1. OsRu3Te4Se4 [C2/m, #12], +1.5% [100] uniaxial strain: r²SCAN atomic volume 21.2 A^3/atom
2. KBaP [F-43m]: CAM-B3LYP atomic volume 37.6 A^3/atom
3. Rh5Lu2B4 [Fmmm, #69]: HSE06 N(E) within ~0.4 eV of EF 0.231 states/eV per atom
4. Al2Cu3RhNb2 [P3m1, #156], in the unit cell of Hf2RhCu3Al2: r2SCAN+SOC N(E) within ~0.2 eV of EF 0.460 states/eV per atom
5. Al2SbAsS6Se2 [P1, #1]: PBEsol theoretical minimum direct energy gap 1.230 eV
6. C8H8OS2 [P-1, #2], (001) biaxial strain, ε = +0.5%: LDA orientationally averaged effective hole mass (harmonic average) 4.050 m_0
7. ReVMo2Te8 [Imm2, #44], (010) biaxial strain, ε = +2%: r2SCAN+rVV10 (remark: doubtful: the gap is so narrow that the bands may be inverted) orientationally averaged effective hole mass (harmonic average) 1.343 m_0
8. NbVCN [C2/m, #12]: LDA N(E) within ~0.2 eV of EF 0.394 states/eV per atom
9. CsCl-type iron monoaluminide, +1% [110] uniaxial strain: HSE06 theoretical band gap Eg 0.00 eV; vs lab value: unstrained FeAl (Pm-3m): band gap = 0 eV (metallic, no gap)
10. Li2Ta2SeTe3 [P3m1], at 4 GPa: PBEsol atomic volume 19.7 A^3/atom
11. Sn4SeS3Te4 [Cm, #8], +2.4% shear, axes [010] and [100]: rev-vdW-DF2 N(E) within ~0.4 eV of EF 0.351 states/eV per atom, strain energy per atom 0.452 meV per atom, τ 0.215 GPa
12. V2CrFe [Fm-3m], on the lattice of V2MoFe: MACE-MPA-0 (machine-learned potential) vL (polycrystal) 6.071 km/s, shear sound speed (polycrystalline) 3.467 km/s, Debye temperature derived from elastic moduli 484.8 K